Simulation summary

According to r²SCAN, a neutral N vacancy in Ti3TaN (Pm-3m) (40-atom cell) has a mean radial displacement of the defect's first coordination shell (positive outward) of 0.022 angstrom and a largest displacement of a host atom of 0.045 angstrom.
According to HSEsol, La₃Ga₃Al (#2) has a DOS within ~0.4 eV of EF of 0.534 states/eV per atom.
According to GGA-PBEsol, SmSF (#129) has an a-axis length of 3.853 angstrom, a unit-cell edge length c of 6.832 angstrom, a crystal density of 6.593 g/cm³, an average nearest-neighbor distance of 2.596 angstrom and a minimum distance between any two atoms of 2.470 angstrom. As measured, SmSF (P4/nmm) has a = 3.872, c = 6.875 Å (diffraction) and a density of 6.49 g/cm³ (tetragonal PbFCl type, X-ray density).
According to Stillinger-Weber (force field), Cd₃Hg₂S₄Te (#44) has a B0 of 59 GPa.
According to SOGGA, a neutral In-on-Nb antisite (site 3 of 4) in Nb15In (Pm-3m) (32-atom cell, Nb-rich) (remark: doubtful: it includes the strain energy of another functional's geometry) has a formation energy E_f of 0.05 eV.
At the r²SCAN level, CrNi₃ (#194) shows a DOS within ~0.4 eV of EF of 1.336 states/eV per atom and a maximum atom-resolved spin moment of 2.555 μB.
According to SOGGA, neutral interstitial N (Nᵢ) in CaFe₂Al₃ (#63) (24-site supercell, all Δμ = 0 relative to the elemental phases) (remark: doubtful: it includes the strain energy of another functional's geometry) has a formation energy E_f of -1.52 eV.
According to r²SCAN, Nb₂B₃(001) (#63) (9.3 Å thick layer) has an average nearest-neighbor distance of 2.020 angstrom, a distance between the top and bottom atomic planes of the slab of 7.761 angstrom and a minimum distance between any two atoms of 1.758 angstrom.
According to GGA-PBEsol, Co2NiAl (I-4m2) has an a-axis length of 3.625 angstrom, a unit-cell edge length c of 6.648 angstrom, a crystal density of 7.737 g/cm³, an average nearest-neighbor distance of 2.459 angstrom and a minimum distance between any two atoms of 2.459 angstrom.
At the GGA-PBEsol level, a neutral Sn vacancy (VSn) (site 1 of 6) in ordered Sn₀.₃₇₅Ge₀.₀₆₂₅Si₀.₅₆₂₅ (#8) (periodic cell with 48 atoms) (remark: doubtful: a label or description may not fit the structure that was computed) shows a mean radial displacement of the defect's first coordination shell (positive outward) of -0.772 angstrom.
According to r²SCAN, a neutral Pt vacancy in PtPd3Al3Ge (R3) (32-atom cell) has a DOS within ~0.4 eV of EF of 0.202 states/eV per atom.
According to r2SCAN+rVV10, Ti₄CoGe₃(101) (#140) (11.0 Å thick layer) has a work function Φ of 4.11 eV.